Calculated properties

Ag3Ga (space group Pm-3m, no. 221), (111)-plane biaxial strain: +0.8% by HSE06 → volume 17.5 Å³ per atom
Nb3WS8 (space group R3m) by HSE06+D3(BJ) → formation energy -1.20 eV per atom
WSSe (space group R3m, no. 160), (0001)-plane biaxial strain: +0.5% by GFN1-xTB (tight binding) (remark: doubtful: it relaxed to a cell whose proportions differ from the given one's by over 8%; without LO-TO splitting) → highest zone-center phonon frequency 416 cm⁻¹ [experiment: WSSe (Janus 2H-type monolayer, P3m1): highest zone-centre phonon 423 cm⁻¹ (monolayer, 10 K, Raman)]
LaInSe2 (space group P2_1/m, no. 11) by PET-OMAD-S (machine-learned potential) → lowest optical phonon at the zone centre (negative if imaginary) 45.68 cm⁻¹
TiMo2Ru (space group Immm, no. 71) by PBEsol → formation energy -0.22 eV per atom
WRh (space group P4/nmm, no. 129), in the WAg lattice by HSE06 → density of states within about 0.2 eV of the Fermi level 0.666 states/eV per atom
Ga4N2PAs (space group P3m1) by r2SCAN → lowest optical phonon at the zone centre (negative if imaginary) 57.44 cm⁻¹
Hf3Rh6Zn2Ga (space group Immm, no. 71) by PBEsol → lowest optical phonon at the zone centre (negative if imaginary) 85.58 cm⁻¹
AuAsS2 (space group Pm, no. 6) by rev-vdW-DF2 (remark: without LO-TO splitting) → highest zone-center phonon frequency 389 cm⁻¹
ZnIn2 (space group I4/mcm, no. 140) by PBEsol → density of states within about 0.2 eV of the Fermi level 0.372 states/eV per atom
Hg2GeTe4 (space group I-42m) by r2SCAN → volume 35.2 Å³ per atom
Pd2CuAl4 (space group P4/mmm) by PET-MAD-S 1.6 (machine-learned potential) → volume 15.1 Å³ per atom
ZrS2 (space group R-3m, no. 166), under 0.5 GPa by HSE06+D3(BJ) → computed smallest direct gap 2.243 eV
NbRh2Al3 (space group P4/mmm), +2% biaxial strain in the (001) plane, other dimensions held by r2SCAN → mean distance to the nearest neighbour 2.644 Å, shortest distance from Al to its first shell of neighbours 2.590 Å, longest distance from Al to its first shell of neighbours 3.008 Å
Cs2AgRhCl6 (space group P-3m1), +2% biaxial strain in the (10-10) plane by PBEsol → static dielectric constant 6.8
BeAg2GeTe3Se (space group P1, no. 1), in the BeAg2SnTe3Se lattice by PET-OMAD-S (machine-learned potential) → lowest optical phonon at the zone centre (negative if imaginary) 33.28 cm⁻¹
Cu4S3O (space group I-42m, no. 121) by PBEsol → lowest optical phonon at the zone centre (negative if imaginary) 88.88 cm⁻¹
CsGeF3 (space group P2_1/m, no. 11) by r2SCAN → mean electronic relative permittivity 2.322, long-wavelength refractive index (mean over directions) 1.524
Cu3N (space group Pm-3m), -1.5% uniaxial strain along [111] by r2SCAN+rVV10 → volume 13.4 Å³ per atom [experiment: unstrained Cu3N (Pm-3m): volume 13.87 Å³/atom (diffraction)]
Zr2ZnAl (space group Cmmm, no. 65) by HSE06 → density of states within about 0.2 eV of the Fermi level 0.567 states/eV per atom, mean Fermi velocity 3.895 10⁵ m/s
Cd2La3In (space group P4/mmm, no. 123) by SevenNet-0 (machine-learned potential) → formation energy -0.41 eV per atom
Cr3WSb8 (space group P422), -1.2% biaxial strain in the (110) plane by optB88-vdW → computed band gap 0.00 eV
BaCu2HfS4 (space group I222, no. 23) by DD-r2SCANH → computed smallest direct gap 2.919 eV
IrCoAl2 (space group Fm-3m, no. 225) by r2SCAN+rVV10 → volume 12.4 Å³ per atom